DFT results

Lu2Si2O7 (space group C2/m) by v2-sregTM → calculated bandgap energy 4.6 eV [measured: optical gap = 7.15 eV (10 K, exciton peak in synchrotron VUV luminescence excitation)]
ScB3N4 (space group P-43m) by RS-DDH → calculated bandgap energy 4.2 eV
cubic PRhTh (space group F-43m) by TASK → calculated bandgap energy 1.1 eV
rhombohedral CdIn2S4 (space group R3m), keeping the ZnIn2S4 lattice by HSE06+D3(BJ) → calculated bandgap energy 0.5 eV [measured: unstrained CdIn2S4 (Fd-3m): band gap = 2.28 eV (300 K, indirect, absorption)]